Sc2Ru3Sn (C2/m) by hybrid DFT (HSE06) -> theoretical bandgap energy 0.00 eV
tetragonal AuAg₄ (I4/m) by PET-OMat-S (machine-learned potential) -> lowest q = 0 optical phonon frequency ν_opt (minus sign if imaginary) 79.93 1/cm
hexagonal LaInO₃ (P6₃/mmc), uniaxially strained by -2% along [112̄0] by hybrid DFT (HSE06) -> atomic volume 15.5 Å³/atom [measured: unstrained LaInO3 (Pnma): volume 13.97 Å³/atom (295 K, diffraction)]
orthorhombic TiTaCu₂ (Pmmm) by DFT-PBEsol -> shear sound speed (polycrystalline) 2.304 km s⁻¹, Debye temperature Θ_D from the average sound velocity 319.1 K
rhombohedral KSc₂BiO₆ (R3), under 8 GPa pressure by DFT-PBEsol -> theoretical bandgap energy 1.38 eV
hexagonal CsZnP (P6₃/mmc) by hybrid DFT (HSE06) -> E_form -0.46 eV per atom
monoclinic HfTiTe₄ (P2/m), under 4.5 GPa pressure by DFT (LDA) -> DOS near E_F (about ±0.2 eV) 0.389 states/eV per atom
tetragonal NbSi₂C₃ (I4̄m2) by DFT (r2SCAN) (remark: without LO-TO splitting) -> highest Γ-point phonon frequency 791 1/cm
trigonal HfV₅ (P3̄m1), in the NbV₅ lattice by DFT-PBEsol (remark: doubtful) -> resistivity ρ at 300 K 82.9 μΩ cm
monoclinic YBO₃ (P2₁/m), in the LaBO₃ lattice by r2SCANh -> theoretical bandgap energy 5.57 eV
rhombohedral In₃Al₂P₃Sb₂ (R3m) by PET-OMat-S (machine-learned potential) -> lowest q = 0 optical phonon frequency ν_opt (minus sign if imaginary) 30.60 1/cm
rhombohedral Sr₃Ca₃SnS₈ (R3̄m), uniaxially strained by +3% along [112̄0] by r2SCAN+D3(BJ)-ATM -> theoretical bandgap energy 1.42 eV
hexagonal Ta₂P (P6̄2m) by DFT (r2SCAN) -> crystal density 14.03 g cm⁻³, average nearest-neighbor distance 2.569 Å, lattice parameter a 6.935 Å, lattice parameter c 3.350 Å, mean radius of the first coordination shell around the tantalum site 2.757 Å
cubic Na₃TeF (Pm3̄m), uniaxially strained by +1.2% along [111] by r2SCAN+D4 -> lowest q = 0 optical phonon frequency ν_opt (minus sign if imaginary) 108.7 1/cm, mean electronic dielectric constant ε_∞ 3.711, direction-averaged n(0) 1.926, birefringence n_∥ − n_⊥ relative to the optic axis 0.009
tetragonal ScYPt₂ (P4/mmm) by hybrid DFT (HSE06) -> incompressibility 130 GPa
tetragonal LiCu₂AsS₄ (I4̄2m) by DFT-PBEsol -> atomic volume 18.4 Å³/atom
orthorhombic TiMo₂Ga₉ (Fmmm), in the TiMo₂Al₉ lattice by PET-OMat-S (machine-learned potential) (remark: without LO-TO splitting) -> highest Γ-point phonon frequency 255 1/cm
monoclinic MgZn₇S₄O₄ (Cm) by DD-RSH-CAM -> theoretical bandgap energy 3.15 eV
Sc2GaN3 (I4/mmm), at 9 GPa by DFT-PBEsol -> lowest q = 0 optical phonon frequency ν_opt (minus sign if imaginary) 110.5 1/cm, lattice thermal conductivity at 300 K, averaged over x, y and z 8.368 W/mK, lattice thermal conductivity perpendicular to the c axis at 300 K 10.61 W/mK, c-axis lattice thermal conductivity at 300 K 3.875 W/mK, direction-averaged lattice contribution to the thermal conductivity at 300 K with every element isotopically pure 8.378 W/mK
tetragonal HfFeGa₅ (P4/mmm) by DFT (r2SCAN) (remark: without LO-TO splitting) -> highest Γ-point phonon frequency 302 1/cm
hexagonal Hf₄AlSiC₂ (P6̄m2) by DFT (r2SCAN) -> resistivity ρ at 300 K 31.9 μΩ cm
orthorhombic MgHg₂Se₂Te (Imm2) by r2SCAN+rVV10 -> orientationally averaged effective hole mass (harmonic average) 0.129 m0
orthorhombic B₃AlP₃As (Amm2), under 1.5 GPa pressure by DFT (r2SCAN) -> maximum first-shell As–neighbour separation r_max 2.260 Å, (V − V_0)/V_0 -1.152 %
tetragonal Mn₃ReGa₄Si₄ (I4mm) by DFT-PBEsol -> shear sound speed (polycrystalline) 4.023 km s⁻¹, Debye temperature Θ_D from the average sound velocity 570.6 K
tetragonal Ta₂ZnAl (I4/mmm) by DFT-PBEsol -> lowest q = 0 optical phonon frequency ν_opt (minus sign if imaginary) 100.7 1/cm
orthorhombic TaAsSe (Pbcm) by DFT (r2SCAN) -> atomic volume 19.3 Å³/atom
YPd2Al3 (P6/mmm) by hybrid DFT (HSE06) -> incompressibility 120 GPa
BaSr2Sb2 (P-3m1) by LDA+SOC (remark: doubtful: it includes the strain energy of another functional's geometry) -> E_form -1.07 eV per atom
ScSeH (P-6m2) by DFT-PBEsol -> lowest q = 0 optical phonon frequency ν_opt (minus sign if imaginary) 245.2 1/cm
orthorhombic Ti₃Co (Immm) by hybrid DFT (HSE06) -> lowest q = 0 optical phonon frequency ν_opt (minus sign if imaginary) 157.8 1/cm
BaCaPtAl (R3m) by DFT-PBEsol -> atomic volume 32.4 Å³/atom
tetragonal Cd₂SiTe₄ (I4̄2m) by DFT-PBEsol -> E_form -0.22 eV per atom